Calculated properties

At the GGA-PBEsol level, CaInVF6 in P312 shows an E_form of -2.9 eV per atom.
At the mBEEF level, YNbN2 in #194 (+3% isotropic strain within the (0001) plane) shows an E(ε) − E(0) of 32.83 meV atom⁻¹ and an average of the two in-plane principal stresses (tension taken as positive) of 14.37 GPa.
At the r2SCAN meta-GGA level, MgZn2O3 in #139 (-1.6% isotropic strain within the (001) plane) shows a unit-cell edge length a of 2.960 Å, a lattice constant c of 12.96 Å, a density ρ of 5.939 g/cm^3, an average nearest-neighbour interatomic distance of 2.093 Å, a minimum distance from Zn to its nearest neighbors of 2.093 Å and a longest Zn bond length in the first coordination shell of 2.183 Å.
At the r2SCAN meta-GGA level, Ti3Cu2Al3 in #156 shows a density ρ of 4.646 g/cm^3, an average nearest-neighbour interatomic distance of 2.547 Å, a unit-cell edge length a of 4.282 Å, a lattice constant c of 7.917 Å and an average distance from the Ti site to the atoms in its nearest-neighbour shell of 2.852 Å.
According to r2SCAN meta-GGA, In2SnGeS4 in #10 has a calculated energy gap of 0.0 eV.
According to r2SCAN meta-GGA, Rb2AsBr5 in #107 has a density ρ of 3.626 g/cm^3, an average nearest-neighbour interatomic distance of 2.834 Å, a unit-cell edge length a of 7.919 Å, a lattice constant c of 9.426 Å and a mean nearest-neighbour (NN) distance of rubidium for a coordination number of 10 of 3.722 Å.
At the DFT-LDA level, Ti3AuN in Pm-3m shows a DOS within ~0.2 eV of EF of 1.124 states/eV per atom and a highest spin magnetic moment among all atomic sites of 0.000 Bohr magnetons.
According to WC, CaCuF4 in P21/c has a total magnetic moment per atom of 0.2 μ_B/atom.
According to vdW-DF, MoP2 in C2/m has a calculated energy gap of 0.0 eV. Experimentally, MoP2 (orthorhombic Cmc21) has a band gap of 0 eV (metallic, no gap).
At the HSE06+D3(BJ) level, monoclinic arsenic telluride (uniaxial ε_[001] = -4.5%, ε⊥ = 0) shows a calculated minimum direct band gap of 0.692 eV, an E(ε) − E(0) of 11.15 meV atom⁻¹ and a uniaxial stress σ (positive in tension) of -3.074 GPa. Experimentally, unstrained As2Te3 (C2/m) has a band gap of 1.0 eV (298 K).
According to HSE06 hybrid DFT, RbTaSe2 in #187 has a calculated minimum direct band gap of 1.281 eV.
At the optPBE-vdW level, BaSrFe2Rh2P4 in #21 shows an E_form of -0.9 eV per atom.